Simulation summary

r2SCAN+rVV10 predicts that InFeF6 [P-1] (uniaxially strained by -0.5% along [11-20]) has a volume of 12.9 Å³ per atom.

DFT (LDA) gives RuGa2 [Fddd] (under an applied pressure of 6 GPa) a volume of 13.3 Å³ per atom.

DFT (r2SCAN) gives Sn5GeSi3C3 [P31m] a volume of 20.6 Å³ per atom.

PET-OMat-S (machine-learned potential) predicts that HfZrAsP [R3m] has a volume of 19.2 Å³ per atom.

HISS gives GaAlTe2Se [Cm] a volume of 29.5 Å³ per atom.

DFT-PBEsol gives Cs2GeF4Br2 [I4/mmm] a volume of 28.5 Å³ per atom.

DFT (r2SCAN) gives TiHfB2 [Amm2] a volume of 11.8 Å³ per atom.

DFT-PBEsol gives In4AlN5 [Imm2] a volume of 14.3 Å³ per atom.

DFT-PBEsol gives PbZn3S4 [P-43m] a volume of 22.5 Å³ per atom.

DFT-PBEsol predicts that Zr2TaAuN [P4/mmm] has a volume of 16.4 Å³ per atom.

PET-OMat-S (machine-learned potential) predicts that Hf2RuZn [P4/mmm] has a volume of 17.6 Å³ per atom.

r2SCAN+SOC gives PtRh [R-3m] a volume of 14.5 Å³ per atom.

hybrid DFT (HSE06) predicts that HfTaNi6 [P-6m2] has a volume of 12.2 Å³ per atom.

DFT (r2SCAN) gives SrCaMg2 [C2/m] a volume of 34.2 Å³ per atom.

DFT-PBEsol gives Ba2MgIn3 [Cm] (at 1.5 GPa) a volume of 30.3 Å³ per atom.

DFT (r2SCAN) predicts that ScHfIr2 [C2/m] has a volume of 17.0 Å³ per atom.

DFT-PBEsol gives Sr6SiGeO2 [Imm2] (under an applied pressure of 2 GPa) a volume of 24.2 Å³ per atom.

hybrid DFT (HSE06) gives AgAlSe2 [P3m1] (uniaxially strained by +1% along [1-100]) a volume of 21.5 Å³ per atom. When unstrained AgAlSe2 (I-42d) is measured, the volume is 23.83 Å³/atom (diffraction).

DFT-PBEsol gives MgTiCu4 [F-43m] a volume of 13.4 Å³ per atom.

B1WC gives Zn2SnTe2Se2 [P2] (at 6 GPa) a volume of 24.7 Å³ per atom.

HSE06+D3(BJ) predicts that GeTe2 [P21/c] (under an applied pressure of 6 GPa) has a volume of 25.3 Å³ per atom.

SCAN+rVV10 predicts that CeFeGe3 [I4mm] (at 5 GPa) has a volume of 16.8 Å³ per atom.

PET-MAD-S 1.6 (machine-learned potential) gives AuCuBr6 [R-3] a volume of 26.8 Å³ per atom.

DFT (r2SCAN) predicts that LaCuP2 [I-4m2] has a volume of 19.3 Å³ per atom.